DFT-r2SCAN run on B2PSb (I-42d) finished: bulk modulus = 135 GPa
DFT-r2SCAN run on CuSiPS (R3m) (remark: without LO-TO splitting) finished: highest zone-center phonon frequency = 575 cm-1
DFT-HSE06 run on HfPdGeSi (Pmn21) finished: calculated band gap = 0.00 eV
DFT-HSE06 run on ScMnAsO (P4/nmm), -0.5% biaxial strain in the (001) plane finished: density of states within about 0.2 eV of the Fermi level = 0.142 states/eV per atom, spin polarisation near the Fermi level = 14.00 %, largest spin moment on one atom = 4.385 μB
DFT-PBEsol run on CaRu2BGe2 (P4/mmm) finished: phonon-limited resistivity at 300 K = 40.3 μΩ cm
GW (G0W0 from HSE06) run on NaTe (R3m) finished: calculated smallest direct gap = 1.752 eV
DFT (LDA) run on AlPO4 (Cmmm), at the lattice parameters of AlAsO4 finished: calculated smallest direct gap = 1.499 eV
DFT-PBEsol run on SrZnO2 (R-3m), +2% (10-10) biaxial strain finished: energy relative to the unstrained cell = 6.250 meV/atom, mean in-plane stress, positive in tension = 2.686 GPa
DFT-HSE06 run on RuRhGa2 (P4/mmm) finished: density of states within about 0.2 eV of the Fermi level = 0.198 states/eV per atom, mean Fermi velocity = 10.72 10⁵ m/s
r2SCAN+SOC run on RuWO5 (I4mm) finished: density of states within about 0.2 eV of the Fermi level = 0.362 states/eV per atom, largest spin moment on one atom = 0.988 μB, largest orbital moment on one atom, in size = 0.050 μB
DFT-HSE06 run on MgCd3HgSeTe4 (Cm) finished: mean distance from Cd to its 4 nearest neighbours = 2.808 Å, mean distance from Mg to its 4 nearest neighbours = 2.790 Å
SG4 run on In2GeTe (I-42d), -0.8% biaxial strain in the (001) plane finished: energy relative to the unstrained cell = 0.788 meV/atom, mean in-plane stress, positive in tension = -0.453 GPa
PET-OMAD-S (machine-learned potential) run on ordered AlP0.625Sb0.375 (Pm) (remark: without LO-TO splitting) finished: highest zone-center phonon frequency = 428 cm-1
DFT-r2SCAN run on V2In2N (R-3m) (remark: without LO-TO splitting) finished: highest zone-center phonon frequency = 619 cm-1
DFT-PBEsol run on β-WP2, +2% biaxial (100) strain at constant perpendicular cell length finished: density of states within about 0.2 eV of the Fermi level = 0.182 states/eV per atom, energy relative to the unstrained cell = 17.78 meV/atom, mean in-plane stress, positive in tension = 9.380 GPa
rev-vdW-DF2 run on Rh (I4/mmm) finished: calculated band gap = 0.00 eV; vs lab value: Rh (Fm-3m): band gap = 0 eV (a metal, no gap)
DFT-PBEsol run on Al4NP3 (Amm2) finished: shear modulus (Hill average) = 49.61 GPa, Young's modulus (Hill average) = 127.2 GPa, Poisson's ratio (Hill average) = 0.283, Vickers hardness (empirical estimate) = 7.490 GPa, longitudinal speed of sound in a polycrystal = 8.018 km/s, transverse speed of sound in a polycrystal = 4.413 km/s
LAK run on La2AgAu (R3m) finished: density of states within about 0.2 eV of the Fermi level = 1.346 states/eV per atom, mean Fermi velocity = 1.867 10⁵ m/s
DFT-r2SCAN run on Cs2AgAuTiS4 (C222) finished: density = 4.941 g/cm³, mean distance to the nearest neighbour = 2.623 Å, lattice constant a = 5.942 Å, lattice constant b = 13.90 Å, lattice constant c = 6.075 Å, mean distance from Ag to its 4 nearest neighbours = 2.565 Å
PET-OMAD-S (machine-learned potential) run on HfCuGaAl (Pmmm) finished: volume = 15.5 Å³/atom
DFT-r2SCAN run on ScGaAlN3 (I4mm), ε_[001] = +0.8%, uniaxial finished: lattice constant a = 3.048 Å, lattice constant c = 12.75 Å, density = 5.150 g/cm³, mean distance to the nearest neighbour = 2.037 Å, shortest distance from Ga to its first shell of neighbours = 2.003 Å, longest distance from Ga to its first shell of neighbours = 2.263 Å
DFT (LDA) run on NiAsSe (Pmn21) (remark: without LO-TO splitting) finished: highest zone-center phonon frequency = 276 cm-1
DFT-r2SCAN run on Lu2Si2O7 (C2/m), at 12 GPa finished: volume = 11.7 Å³/atom; vs lab value: Lu2Si2O7 (C2/m) at ambient pressure: volume = 12.51 Å³/atom (293 K, diffraction)
DFT-PBEsol run on B3N2As (I-4m2) finished: calculated smallest direct gap = 0.829 eV
DFT-HSE06 run on NiPt5Cu4Ga2 (C2/m), 4 GPa finished: density of states within about 0.4 eV of the Fermi level = 0.265 states/eV per atom
TASK run on HfRh2Co (P4/mmm) finished: density of states within about 0.2 eV of the Fermi level = 0.529 states/eV per atom, mean Fermi velocity = 4.685 10⁵ m/s, spin polarisation near the Fermi level = -54.66 %, largest spin moment on one atom = 2.175 μB
DD-r2SCANH run on NaMoTl2F6 (Fm-3m), +1% (111) biaxial strain finished: net magnetic moment = 0.30 μB/atom
DD-r2SCANH run on Ga3AlP3Sb (Cm) finished: calculated smallest direct gap = 1.553 eV
DFT-PBEsol run on AgPbInS3 (Cm) finished: volume = 26.3 Å³/atom
TASK run on AlNbO4 (I-4m2), +1% (001) biaxial strain finished: calculated smallest direct gap = 2.705 eV
DFT-HSE06 run on Rb2TeO4 (I4/mmm) finished: volume = 16.2 Å³/atom
DFT-HSE06 run on BeAg2SiO4 (I-4) finished: calculated band gap = 2.65 eV